With r²SCAN, we obtain for Zn3S2Te in P3m1, trigonal a theoretical energy band gap of 0.69 eV.

With r²SCAN, we obtain for alpha-MnTe a theoretical energy band gap of 0.68 eV. Experimentally, MnTe (P63/mmc) has a band gap of 1.3 eV (approximate).

With GGA-PBEsol, we obtain for NbInC2 in P63mc, hexagonal (-1.5% (0001) biaxial strain) a theoretical energy band gap of 0.48 eV.

Calculations on AgLiO in I4/mmm, tetragonal (initialized in the I4/mmm phase) with HSEsol yield a theoretical energy band gap of 2.29 eV.

With WC, we obtain for HfOS in P213 a theoretical energy band gap of 2.80 eV.

With HSE06, we obtain for ordered PbS0.5Se0.5 in P4/nmm, tetragonal a theoretical energy band gap of 0.78 eV. Measurements on PbS0.5Se0.5 (alloy, Fm-3m) find a band gap of 0.33 eV (300 K).

Calculations on Zn2Li3SbO6 in C2/m, monoclinic with LDA yield a theoretical energy band gap of 2.73 eV.

With GGA-PBE, we obtain for MoCs3F6 in Fm-3m, cubic (at 15 GPa) a theoretical energy band gap of 1.85 eV.